At the SevenNet-0 (machine-learned potential) level, Pd4Au5 in I4/mmm, no. 139 shows a bulk modulus of 143 GPa. At the PBEsol level, MnAl6Si2 in P-62m, no. 189 shows a formation energy of -0.08 eV per atom. At the SevenNet-0 (machine-learned potential) level, CeRhCoSnSi in Imm2, no. 44 (remark: without LO-TO splitting) shows a highest zone-center phonon frequency of 398 cm⁻¹. At the vdW-DF3-opt1 level, InN shows a volume of 15.6 Å³ per atom. When it is measured, the volume is 15.39 Å³/atom (diffraction).